[PET-OMAD-S (machine-learned potential)] Ca₅SSe₄ (space group Immm, #71): GH = 33.84 GPa, E_VRH = 83.12 GPa, isotropic Poisson ratio (VRH) = 0.228, longitudinal sound velocity vl (polycrystalline) = 5.099 km/s, polycrystalline transverse sound velocity = 3.026 km/s, Debye temperature from elastic constants = 342.9 K
[PET-OMAD-S (machine-learned potential)] B1 PbTe: atomic volume = 33.4 Å³/atom; vs experimental value: volume = 33.60 Å³/atom (diffraction)
[hybrid DFT (HSE06)] RaSrPd₂O₆ (space group P3m1, #156): atomic volume = 15.1 Å³/atom
[DFT (PBEsol)] Al₃NPAs (space group Imm2, #44), 10 GPa (remark: without LO-TO splitting): maximum zone-center phonon frequency (no LO-TO splitting) = 600 cm⁻¹
[DFT-LDA] Ni₂AuSn (space group Cmcm, #63) (remark: doubtful: it includes the strain energy of another functional's geometry): formation energy from the elements = -0.15 eV/atom
[PET-OMAD-S (machine-learned potential)] YAgSe₂ (space group C2/m, #12): Debye temperature from elastic constants = 205.0 K
[DFT (PBEsol)] Ta₃NbV₂C₆ (space group P3m1, #156): DOS near EF (about ±0.4 eV) = 0.400 states/eV per atom, GH = 222.8 GPa, E_VRH = 544.8 GPa, single-crystal elastic constant C11 = 609.6 GPa, single-crystal elastic constant C12 = 174.4 GPa, single-crystal elastic constant C13 = 201.5 GPa
[r²SCAN+rVV10] Co6N (space group P-31m): magnetization M = 1.63 Bohr magnetons per atom